DFT (r2SCAN) predicts that C14 Laves phase TiCr2 has a mean atomic volume of 13.2 Å3/atom. In the lab, TiCr2 (P63/mmc) shows a volume of 14.05 Å³/atom (diffraction).
r2SCAN+rVV10 gives MnSc2O2I4 (P-4m2) a mean atomic volume of 25.4 Å3/atom.
DFT (r2SCAN) predicts that Sr2Pt2In (C2/c) has a mean atomic volume of 25.2 Å3/atom. Measurements on it find a volume of 24.86 Å³/atom (diffraction).
r2SCAN+rVV10 gives W2O3Cl4 (C2/m) a mean atomic volume of 19.9 Å3/atom.
r2SCAN+rVV10 gives Cs2SnGeBr6 (R3m) a mean atomic volume of 36.2 Å3/atom.
DFT (PBE) predicts that TaRhSi (Pnma) has a mean atomic volume of 14.8 Å3/atom. Experiment gives it a volume of 14.51 Å³/atom (diffraction).
DFT (PBE) gives K2LaAuTe3 (P63/mmc) a mean atomic volume of 36.8 Å3/atom.
r2SCAN+U predicts that barium cobaltite (Cmc21) has a mean atomic volume of 17.0 Å3/atom. Experiment gives BaCoO3 (P-6m2) a volume of 13.11 Å³/atom (diffraction).
DFT (r2SCAN) predicts that WNiSi (Pnma) has a mean atomic volume of 12.5 Å3/atom.
DFT (PBE) gives Ta2WCo2B4 (C2/m) a mean atomic volume of 10.2 Å3/atom.
DFT (PBE) predicts that Ca3NTe (Pm-3m) has a mean atomic volume of 23.2 Å3/atom.
r2SCAN+rVV10 predicts that Cs2AgMnCl6 (Fm-3m) has a mean atomic volume of 26.1 Å3/atom.
r2SCAN+rVV10 predicts that double perovskite Sr2ScOsO6 has a mean atomic volume of 12.7 Å3/atom.
r2SCAN+rVV10 gives Ca3Ni4Ga4 (I-43m) a mean atomic volume of 17.7 Å3/atom.
DFT (r2SCAN) gives rubidium tetrafluoroaurate (C2/m) a mean atomic volume of 19.9 Å3/atom. In experiments on RbAuF4 (I4/mcm), the volume is 18.86 Å³/atom (diffraction).
DFT (r2SCAN) predicts that Ti6TlSb (Pm-3) has a mean atomic volume of 18.3 Å3/atom.